[PBEsol] FeRbS₂ (No. 15), (001) slab, film thickness 4.8 Å: max. atomic spin moment ms = 2.300 μB
[PBEsol] GaZr₂Sb (No. 38), (010) slab, film thickness 5.8 Å: density of states N(E) averaged over approximately EF ± 0.2 eV = 0.963 states/eV per atom
[r2SCAN+rVV10] TiNi2AuZn2 (P4mm), (110) surface, 8.4 Å film: density of states N(E) averaged over approximately EF ± 0.2 eV = 0.577 states/eV per atom, near-EF spin polarization = 13.00 %, max. atomic spin moment ms = 0.337 μB
[HSE06] rucklidgeite (PbBi2Te4) (R-3m): computed energy band gap = 0.81 eV; vs experiment: band gap = 0.23 eV (an indirect gap, at 17 K, by angle-resolved photoemission, on a single crystal)
[LDA] HfTi₂CN₂ (No. 44), (010) slab, film thickness 8.7 Å: density of states N(E) averaged over approximately EF ± 0.2 eV = 0.296 states/eV per atom
[PET-MAD-S 1.6 (machine-learned potential)] AlB₂N₂P (No. 44), (100) slab, film thickness 3.8 Å: γ_surf = 2.39 J/m²
[RPBE+D3(BJ)] InBiSe₃ (No. 160), freestanding sheet, thickness of 2 layers (remark: doubtful): electron affinity = 4.36 eV
[PBE] Ag₃Au (No. 187): density of states N(E) averaged over approximately EF ± 0.4 eV = 0.296 states/eV per atom
[PBE] Fe₄LaP₁₂ (No. 204), P_Fe⁰, 34 atoms per supercell, pure elements as reference: E_form = 2.60 eV
[PBE] GeSi₂N₄ (No. 9), Si_Ge⁰, 28 atoms per supercell, pure elements as reference: E_form = -2.45 eV
[LDA+U] lithium chromate (No. 63), Liᵢ⁰, calculated in a cell of 28 atoms: net spin magnetic moment per cell = 1.001 μB, max. atomic spin moment ms = 0.682 μB
[MACE-MPA-0 (machine-learned potential)] Co3Pd2 (I4/mmm): elastic tensor component C44 = 115.2 GPa, Poisson's ratio νH in the Hill approximation = 0.290, polycrystalline longitudinal sound velocity = 5.345 km s⁻¹, S-wave velocity of the polycrystalline material = 2.907 km s⁻¹, Debye temperature (elastic) = 411.4 K
[WC] Pb2HfSnO6 (Pmm2): computed energy band gap = 2.33 eV
[GFN1-xTB (tight binding)] ordered Ge₀.₃₇₅Si₀.₆₂₅ (No. 160), B_Si (site 1 of 5), 1/20 substitution: computed ε(lowest unoccupied) − ε(highest occupied) = 0.000 eV
[LDA] Al₄Ni₃ (No. 12), (001) slab, film thickness 13.7 Å (remark: doubtful: it includes the strain energy of another functional's geometry): γ_surf = 1.67 J/m²
[PBE] TiCo, thin (110)-oriented layer, ca. 8 Å thick: density of states N(E) averaged over approximately EF ± 0.2 eV = 0.840 states/eV per atom, near-EF spin polarization = 21.22 %, max. atomic spin moment ms = 0.640 μB
[RPBE+D3] Bi2Te2Se (R3m), sheet, 2 layers: cleavage energy Ecl = 0.34 J/m²
[PBE+D3(BJ)] ordered Cd₀.₅Zn₀.₅Br₂ (No. 12), freestanding sheet, thickness of 2 layers: cleavage energy Ecl = 0.22 J/m²
[HSE06@PBE] SnS (Pnma), (110) surface, 7.5 Å film: electron affinity = 3.94 eV; vs experiment: SnS (Pnma): electron affinity = 3.65 eV (single crystal, 300 K, XPS and IPES)
[PBEsol] WMoO6 (P4mm), N substituting for O (next to 1 W), 16.7% N: computed ε(lowest unoccupied) − ε(highest occupied) = 0.000 eV
[PBE] FeB-type TiSi (Pnma), (010) surface, 3.6 Å film: density of states N(E) averaged over approximately EF ± 0.2 eV = 0.823 states/eV per atom
[PBEsol] ordered Ta₀.₅Nb₀.₅ (No. 11): density of states N(E) averaged over approximately EF ± 0.2 eV = 1.337 states/eV per atom, isotropic shear modulus μ (Hill approximation) = 55.03 GPa, E_Hill = 151.0 GPa, Poisson's ratio νH in the Hill approximation = 0.372, polycrystalline longitudinal sound velocity = 4.572 km s⁻¹, S-wave velocity of the polycrystalline material = 2.062 km s⁻¹
[PBEsol] NbHfCN (No. 160), Mo_Nb, 1/7 substitution (remark: doubtful: it includes the strain energy of another functional's geometry): substitution energy = 1.48 eV
[PBE] anatase-type zirconium dioxide: lattice constant a = 4.031 Å, lattice parameter c = 10.76 Å, density ρ = 4.681 g/cm^3, average distance from each atom to its closest neighbor = 2.083 Å, mean interatomic distance between zirconium and its 6 nearest neighbouring atoms = 2.110 Å; vs experiment: ZrO2 (monoclinic, P21/c): density = 5.83 g/cm³ (theoretical density)